Calculated properties

Compound	Symmetry	Case	Method	Remark	Result	lab value
ilmenite (TiFeO3)	-	+3% biaxial strain in (0001), no Poisson relaxation	DFT (PBE)	-	nearest-neighbor distance averaged over all atoms 1.970 Å; shortest bond length from Ti to its first coordination sphere 1.931 Å; first-shell Ti bond distance (max.) 2.141 Å	-
Hf1 S2	-	free-standing 2D crystal, +1.5% in-plane uniaxial strain perpendicular to the shortest lattice vector	hybrid DFT (HSE06)	-	electron affinity χ 4.9 eV	-
monoclinic Pt1 S4 Zr1	P2/m	-	GW (G0W0 from PBE)	doubtful: the step to a band edge, which was taken from another method's bands, may not hold here	computed minimum direct energy gap 1.306 eV	-
monoclinic Al1 Se1	C2/m	-	PBEsol+D3(BJ)	-	electron band mass 0.42 m₀	-
tetragonal O2 Sn1 Zn1	P4mm	-	rev-vdW-DF2	-	volume per atom 17 Å3/atom	-
trigonal Co1 O2 Zn1	P3m1	P3m1 ordered phase, 17% dissimilar pairs	hybrid DFT (HSE06)	-	largest local magnetic moment (spin contribution) 2.672 Bohr magnetons	-
AgNbO3	Pm-3m	-	HSE06@PBE	-	computed minimum direct energy gap 3.663 eV	AgNbO3 (Pbcm): band gap 2.8 eV (polycrystal, UV-vis absorption)
tetragonal Al4 Ba1	I4/mmm	-	DFT (LDA)	-	DOS within ~0.2 eV of EF 0.272 states/eV per atom	-